Simulation summary

| crystal | space group | system | functional | remark | theoretical band gap [eV] | measured |
|---|---|---|---|---|---|---|
| CuAuI4 | C2/c | - | HSE06 | - | 0.50 | - |
| NaAg4GaO4 | C2221 | - | HSE06 | - | 1.62 | - |
| tetragonal Ag1 C2 N2 Tl1 | No. 123 | - | r2SCAN | - | 2.38 | - |
| cubic I2 Sr1 | No. 227 | - | HSE06 | - | 4.85 | - |
| trigonal C2 K2 Pd1 | No. 164 | - | HSE06 | - | 2.29 | optical gap 2.55 eV (at the absorption edge's inflection point, at an unstated temperature, by diffuse reflectance, on a powder) |
| trigonal Cd1 O2 Zn1 | No. 156 | - | HSE06 | - | 1.51 | - |
| zinc-blende AgBr | - | - | HSEsol | - | 2.23 | AgBr (Fm-3m): band gap 2.5 eV (powder, UV-vis diffuse reflectance) |
| PrMgZn2 | Fm-3m | - | PBE | 4f levels left out | 0.00 | - |
| triclinic Cl4 Ga1 Hg1 | No. 2 | - | HSE06 | - | 3.59 | - |
| RbLiY2Se4 | R-3m | - | HSE06 | - | 2.63 | - |
| trigonal Au3 Na1 Te2 | No. 164 | - | HSE06 | - | 1.27 | - |
| trigonal Lu1 O2 Tl1 | No. 164 | - | HSE06+D3 | - | 2.60 | - |
| RaBa2(O2)3 | I4/mmm | - | HSE06 | - | 3.86 | - |
| orthorhombic C1 Li1 N1 O1 | No. 29 | - | HSE06 | - | 7.91 | - |
| orthorhombic N3 Ta1 Zr1 | No. 62 | - | DD-r²SCANH with spin-orbit coupling | - | 1.90 | - |
| tetragonal K1 N4 Ta1 W1 | No. 82 | - | HSE06 | - | 2.82 | - |
| tetragonal O4 S1 Sr1 | No. 88 | - | an optimally tuned hybrid with spin-orbit coupling | - | 10.18 | - |
| kesterite-type Ag2ZnGeSe4 | - | - | r²SCAN+rVV10 | - | 0.68 | - |
| hexagonal Cs2 Hg1 Sn1 | No. 194 | - | HSE06 | - | 0.00 | - |
| rhombohedral F3 Na1 Pb1 | No. 161 | - | r²SCAN+rVV10 | - | 4.85 | - |
| cubic Ag1 F6 Na1 Zn2 | No. 225 | - | HSE06 | - | 4.45 | - |
| BiBO3 | C2 | - | HSE06 | - | 4.53 | - |
| perovskite KTaO3 | - | - | an optimally tuned hybrid with spin-orbit coupling | - | 3.94 | band gap 3.6 eV (perovskite) |
| orthorhombic F7 K1 Mn2 | No. 64 | - | r²SCAN+U | - | 1.99 | - |
| hexagonal Bi1 Cl6 Li1 Pb1 | No. 174 | - | r²SCAN+rVV10 | - | 2.61 | - |
| tetragonal Cd1 Ge1 Se4 Tl2 | No. 121 | start: r²SCAN | GW (G0W0 from r²SCAN) | - | 1.55 | band gap 1.71 eV (tetragonal) |
| orthorhombic Co1 Cs2 Pd2 Se4 | No. 69 | - | r²SCAN+rVV10 | - | 0.78 | - |
| tetragonal F4 Li1 Ti1 | No. 109 | - | HSE06 | - | 2.96 | - |
| Li2TiN2 | Pmma | - | HSE06 | - | 2.47 | - |
| trigonal I1 Rh1 Te1 | No. 156 | - | HSE06 | - | 0.95 | - |
| La3Bi5O8Te4 | Cm | - | HSE06 | - | 1.33 | - |
| tetragonal Ge1 O6 Si2 | No. 121 | - | GW (G0W0 from r²SCAN) | - | 9.16 | - |